Relaxed structures from a DFT study of interstitial Cu in Ge (Fd-3m)

They can include metastable forms and reference structures, such as a clean host or a free molecule. Learned potentials proposed many of the starting structures, and made any amorphous part.

A periodic cell (CuGe54, charge +1), relaxed in r2SCAN:
55
Lattice="8.5147 -8.5147 0 8.5147 0 8.5147 0 -8.5147 8.5147" pbc="T T T"
Ge 7.802 -6.382 2.13
Ge 4.972 -3.553 2.128
Ge 2.079 -0.755 2.078
Ge 6.383 -7.803 3.548
Ge 3.553 -4.97 3.549
Ge 9.224 -10.644 3.583
Ge 7.795 -9.217 4.964
Ge 4.968 -6.387 4.957
Ge 10.625 -6.396 4.965
Ge 2.138 -3.559 4.964
Ge 7.802 -3.554 4.96
Ge 4.958 -0.735 4.959
Ge 9.233 -13.471 6.405
Ge 12.051 -10.652 6.404
Ge 6.4 -10.64 6.404
Ge 3.553 -7.803 6.383
Ge 9.22 -7.821 6.405
Ge 6.385 -4.97 6.383
Ge 7.812 -12.059 7.807
Ge 4.969 -9.216 7.793
Ge 10.638 -9.234 7.807
Ge 2.141 -6.386 7.795
Ge 7.795 -6.39 7.793
Ge 13.475 -6.381 7.819
Ge 4.965 -3.561 7.795
Ge 10.602 -3.511 7.835
Ge 7.823 -0.729 7.824
Ge 9.219 -16.295 9.221
Ge 6.397 -13.472 9.23
Ge 12.057 -13.477 9.233
Ge 3.572 -10.645 9.224
Ge 9.226 -10.646 9.236
Ge 14.875 -10.638 9.22
Ge 6.396 -7.816 9.231
Ge 12.052 -7.818 9.23
Ge 9.225 -4.994 9.225
Ge 10.643 -12.064 10.638
Ge 7.81 -9.229 10.638
Ge 13.477 -9.223 10.645
Ge 4.969 -6.39 10.629
Ge 10.65 -6.391 10.644
Ge 7.85 -3.5 10.592
Ge 12.019 -16.37 12.027
Ge 14.952 -13.441 12.027
Ge 9.227 -13.476 12.061
Ge 6.396 -10.646 12.059
Ge 12.059 -10.649 12.061
Ge 9.231 -7.817 12.058
Cu 13.457 -14.878 13.472
Ge 13.491 -12.049 13.48
Ge 10.653 -9.224 13.475
Ge 7.833 -6.38 13.473
Ge 14.924 -16.342 14.927
Ge 12.02 -13.442 14.948
Ge 9.217 -10.635 14.884
